{"compound": "Hf3ZrC4", "space_group": "I4/mmm", "method": "r2SCAN+SOC", "formation energy [eV per atom]": -1.12}
{"compound": "IrAl2", "space_group": "Immm, orthorhombic", "method": "DFT-PBEsol", "lowest optical phonon at the zone centre (negative if imaginary) [cm⁻¹]": 172.6}
{"compound": "Ir2CuPtAl4", "space_group": "C222, orthorhombic", "method": "PET-OMAD-S (machine-learned potential)", "shear modulus (Hill average) [GPa]": 88.44, "Young's modulus (Hill average) [GPa]": 229.2, "highest zone-centre vibration of the computed cell [cm⁻¹]": 475.6, "energy of mixing from IrCuAl2 and IrPtAl2 in the Cmme structure [meV/atom]": -26.32, "Poisson's ratio (Hill average)": 0.296, "longitudinal speed of sound in a polycrystal [km/s]": 5.172}
{"compound": "BaPtInSn2", "space_group": "Imm2", "system": "+1.6% biaxial strain in the (001) plane", "method": "SG4", "volume [Å³ per atom]": 26.6}
{"compound": "HgSnF6", "space_group": "R-3, rhombohedral", "method": "DFT-PBEsol", "lowest optical phonon at the zone centre (negative if imaginary) [cm⁻¹]": 88.37, "mean electronic relative permittivity": 2.635, "long-wavelength refractive index (mean over directions)": 1.623}
{"compound": "Ti5Ta", "space_group": "P-62m, hexagonal", "method": "EAM (force field)", "remark": "without LO-TO splitting", "highest zone-center phonon [cm⁻¹]": 278}
{"compound": "BeZn4S3Te2", "space_group": "R3m", "system": "+1% biaxial strain in the (10-10) plane", "method": "DFT-PBEsol", "volume [Å³ per atom]": 21.8}
{"compound": "CaCuAgIn", "space_group": "F-43m, cubic", "method": "PET-OMAD-S (machine-learned potential)", "remark": "without LO-TO splitting", "highest zone-center phonon [cm⁻¹]": 215}
{"compound": "delafossite PtCoO2", "system": "P = 10 GPa", "method": "DFT-r2SCAN", "lattice constant a [Å]": 2.784, "lattice constant c [Å]": 17.73, "density [g/cm³]": 11.97, "mean distance to the nearest neighbour [Å]": 1.904, "shortest distance from Co to its first shell of neighbours [Å]": 1.878, "longest distance from Co to its first shell of neighbours [Å]": 1.878, "lab value": "PtCoO2 (delafossite, R-3m) at ambient pressure: a = 2.82, c = 17.8 Å"}
{"compound": "K2LiScI6", "space_group": "I4/m", "method": "PET-OMat-S (machine-learned potential)", "volume [Å³ per atom]": 39.2}
{"compound": "VNbW2C2", "space_group": "Pm, monoclinic", "method": "DFT-r2SCAN", "mean distance from the V site to its 3 nearest neighbours [Å]": 2.050}
{"compound": "RbAlBr6", "space_group": "P1, triclinic", "method": "DFT-r2SCAN", "volume [Å³ per atom]": 39.4}